compound; symmetry; system; theory; remark; result; observed
rock-salt LaTe; Fm-3m; -; DFT-PBEsol; -; "density of states N(E) averaged over approximately E_F ± 0.2 eV 0.678 states/eV per atom; mean Fermi speed 6.554 10⁵ m/s"; -
cubic PbTiO3; Pm-3m, cubic; Pmmm initial structure; B3LYP; -; calculated E_g^dir 3.083 eV; -
tetragonal Mn3Sn; I4/mmm, tetragonal; -; DFT-PBE; -; volume per atom 14 Å3/atom; Mn3Sn (P63/mmc): volume 15.77 Å³/atom (diffraction)
GaB3N2P2; P3m1; on the lattice of AlB3N2P2; DFT (LDA); doubtful: the gap is so narrow that the bands may be crossed or inverted; calculated E_g^dir 0.024 eV; -